Calculated properties

SrAuAg (space group C2/m) by r2SCAN (remark: doubtful: it includes the strain energy of another functional's geometry) → ΔH$_{f}$ -0.57 eV/atom
Al7Ni5 (space group Pmm2) by HSE06 (remark: doubtful: it includes the strain energy of another functional's geometry) → ΔH$_{f}$ -0.39 eV/atom
Pd6AlBi (space group Amm2) by HSE06 (remark: doubtful: it includes the strain energy of another functional's geometry) → ΔH$_{f}$ -0.62 eV/atom
Tl$_{2}$TeCl$_{4}$Br$_{2}$ (space group I4/mmm) by PBEsol → ΔH$_{f}$ -0.80 eV/atom
ZrCu$_{2}$Si (space group P6$_{3}$/mmc) by r2SCAN → ΔH$_{f}$ -0.41 eV/atom
CB$_{4}$Cl$_{6}$O (space group R3m) by rVV10 → ΔH$_{f}$ -0.82 eV/atom
Sc$_{6}$CSb (space group R$\bar{3}$) by HSE06 → ΔH$_{f}$ -0.49 eV/atom
TiS$_{2}$ (space group C2/m) by OFR2 (remark: doubtful: it includes the strain energy of another functional's geometry) → ΔH$_{f}$ -1.47 eV/atom; vs measured: TiS2 (P-3m1): formation enthalpy -407 kJ/mol (powder, thermochemical tables of Kubaschewski et al.)
AgHgAl$_{2}$O$_{4}$ (space group P$\bar{6}$m2) by MACE-MPA-0 (machine-learned potential) → ΔH$_{f}$ -2.02 eV/atom
Pt$_{3}$Ag$_{2}$Cu$_{2}$ (space group I4mm) by optB88-vdW → ΔH$_{f}$ -0.03 eV/atom
Ca$_{4}$NiPd$_{3}$Zn$_{2}$ (space group C2) by r2SCAN+rVV10 → ΔH$_{f}$ -0.55 eV/atom
Ba2YZrO6 (space group C2/m) by MACE-MPA-0 (machine-learned potential) → ΔH$_{f}$ -3.13 eV/atom
Y4CoRhPd (space group P2/m) by HSE06 → ΔH$_{f}$ -0.55 eV/atom
In$_{2}$B$_{3}$P$_{4}$Sb (space group Cm) by HSE06 (remark: doubtful: it includes the strain energy of another functional's geometry) → ΔH$_{f}$ 0.00 eV/atom
Cr$_{3}$AlB$_{4}$ (space group Pmmm) by LDA (remark: doubtful: it includes the strain energy of another functional's geometry) → ΔH$_{f}$ -0.49 eV/atom
Ba7Bi3N2 (space group I4/mmm) by optB88-vdW (remark: doubtful: it includes the strain energy of another functional's geometry) → ΔH$_{f}$ -1.10 eV/atom
C$_{4}$H$_{8}$N$_{10}$S$_{8}$ (space group P$\bar{1}$) by HSE06+D3(BJ) → ΔH$_{f}$ 0.18 eV/atom
Tl$_{2}$MgH$_{4}$ (space group I4/mmm) by HSE06 → ΔH$_{f}$ 0.17 eV/atom
YGaCO (space group P6$_{3}$mc) by PBEsol → ΔH$_{f}$ -1.41 eV/atom
MoCo$_{2}$Al (space group Fm$\bar{3}$m) by TM → ΔH$_{f}$ -0.24 eV/atom
LaY$_{2}$Ni$_{4}$Zn$_{2}$ (space group C2/m) by MS1 (remark: doubtful: it includes the strain energy of another functional's geometry) → ΔH$_{f}$ -0.40 eV/atom
Al$_{7}$AsSb$_{6}$ (space group I$\bar{4}$m2) by mBEEF (remark: doubtful: it includes the strain energy of another functional's geometry) → ΔH$_{f}$ -0.33 eV/atom
Hf2ZrGeO8 (space group C2/m) by r2SCAN → ΔH$_{f}$ -3.30 eV/atom
SrTiO$_{3}$ (space group R$\bar{3}$c) by PBEsol → ΔH$_{f}$ -3.26 eV/atom; vs measured: SrTiO3 (Pm-3m): formation enthalpy -1671 kJ/mol, or -3.463 eV/atom (298 K, Kubaschewski's thermochemical tables)